First-principles data

Crystal  Symmetry  Case  Theory  Volume per atom [A^3/atom]  measured
2H-carborundum  -  -  optB88-vdW  10.7  volume = 10.34 Å³/atom (diffraction)
Ga<sub>5</sub>BN<sub>6</sub>  R3  -  MACE-MPA-0+D3(BJ) (machine-learned potential)  10.2  -
rubidium oxide (RbO)  P-62m  -  WC  20.6  -
ordered In<sub>0.2</sub>Ga<sub>0.8</sub>P<sub>0.8</sub>Sb<sub>0.2</sub>  R3m  -1% uniaxial strain along [0001]  LDA  22.3  -
GeSi<sub>11</sub>  C2  -  Tersoff (force field)  20.2  -
YSc2N3  P-3m1  -  PET-OMAD-S+D3(BJ) (machine-learned potential)  11.9  -
hafnium vanadium tin selenide (Hf<sub>2</sub>VSnSe<sub>8</sub>)  P-3m1  -  PBE+D3(BJ)  23.3  -
magnesium zinc oxide (Mg<sub>2</sub>ZnO<sub>3</sub>)  P-3m1  -2.4% biaxial strain in the (0001) plane  r2SCAN  9.1  -
SrYPt4C4  F222  -  PBEsol  14.0  -
rock-salt BaSe  Fm-3m  -  PBE  37.0  volume = 35.94 Å³/atom (diffraction)
Ni<sub>2</sub>AuSn intermetallic  Fm-3m  -  PBEsol  14.3  -
copper chromium hafnium selenide (CuCrHfSe<sub>4</sub>)  P2/m  +2% uniaxial strain along [001]  SCAN  20.7  -
ordered Ge<sub>0.5</sub>Sn<sub>0.5</sub>Se<sub>0.5</sub>Te<sub>0.5</sub>  P4/mmm  -  vdW-DF-cx  27.4  -
Ti<sub>2</sub>MoCo intermetallic  P4/mmm  -  MACE-MPA-0 (machine-learned potential)  14.5  -
Ti<sub>4</sub>IrNi<sub>3</sub> intermetallic  P4/mmm  -  MACE-MPA-0 (machine-learned potential)  14.1  -
rock-salt hafnium(IV) carbide  Fm-3m  -  PBE  12.5  -